According to DFT (LDA), wurtzite ZnO (space group P63mc) has an elastic constant C33 of 239 GPa, an elastic constant C44 of 37.9 GPa and an elastic constant C66 of 41.8 GPa. In the lab, ZnO (P63mc) shows a C33 of 217 GPa (hexagonal), a C44 of 42.47 GPa (single crystal, 300 K) and a C66 of 44 GPa (hexagonal, single crystal).
According to SCAN, alpha-SnS (space group Pnma) has a volume of 25.2 Å³/atom. As measured, SnS (Pnma) has a volume of 24.31 Å³/atom (diffraction).
According to rVV10, C16 Zr₂Ni (space group I4/mcm) has a net magnetic moment of 0.00 μB/atom.
According to B3LYP, IrSn₂ (space group Fm-3m) has a formation energy of -0.26 eV/atom.
At the evGW0 level, NbI₅ (space group P-1) (lattice parameters and atomic positions from r2SCAN+rVV10) shows a calculated least direct gap of 1.83 eV.
According to RPBE, pseudo-hollandite TlCr₅Se₈ has a spin moment of Cr of 2.83 μB.
At the B3LYP level, MnAl₂O₄ spinel shows a lattice constant a of 8.243 Å. Experimentally, it has a = 8.258 Å (galaxite, spinel, 298 K, X-ray diffraction).
According to r2SCAN+D4, bcc Nb has a volume of 17.9 Å³/atom. Experiment gives it a volume of 18.07 Å³/atom (diffraction).
At the optB88-vdW level, Tl2Hg3Se4 (space group C2/c) shows a volume of 29.2 Å³/atom. As measured, it has a volume of 27.26 Å³/atom (293 K, diffraction).
According to r2SCAN+D4, ThSi2-type BaGe₂ has a calculated band gap of 0.00 eV. Experiment gives BaGe2 (orthorhombic, Pnma) a band gap of 1.0 eV.
At the DFT (r2SCAN) level, RbOs₂O₆ (space group Fd-3m) (remark: in its own antiferromagnetic order) shows a net magnetic moment of 0.00 μB/atom.
According to HSE06+D3, 3R-InSe has a formation energy of -0.60 eV/atom. Experimentally, it has a formation enthalpy of -118 kJ/mol, or -0.611 eV per atom (at 298 K).